HSE06, with r²SCAN's spin-orbit correction gives K2Pb2O3 (I213) (light: 450, lifetime: 1, gap: HSE06, bands: semilocal) a theoretical band gap Eg in the photovoltaic cell of 1.66 eV.
HSE06, with r²SCAN's spin-orbit correction gives ZnYAsO (P4/nmm) (light: lamp, lifetime: 1, gap: HSE06, bands: semilocal) a theoretical band gap Eg in the photovoltaic cell of 1.71 eV. Measurements on ZnYAsO (P4/nmm) find a band gap of 1.9 eV (optical).